First-principles data

Q: What does hybrid DFT (HSE06) give for Ba2 O6 Pr1 Ru1 (P4/mmm, no. 123)?
A: The maximum local spin moment is 1.499 μ_B.
In the lab, Ba2 O6 Pr1 Ru1 (P21/c) shows an ordered moment of 2.2 μB (powder, for Pr, 7 K, neutron diffraction).

Q: What does mBEEF give for Ca1 Cl4 I2 Rb1 V1 (C2, no. 5) (ferromagnetic)?
A: The maximum local spin moment is 1.962 μ_B.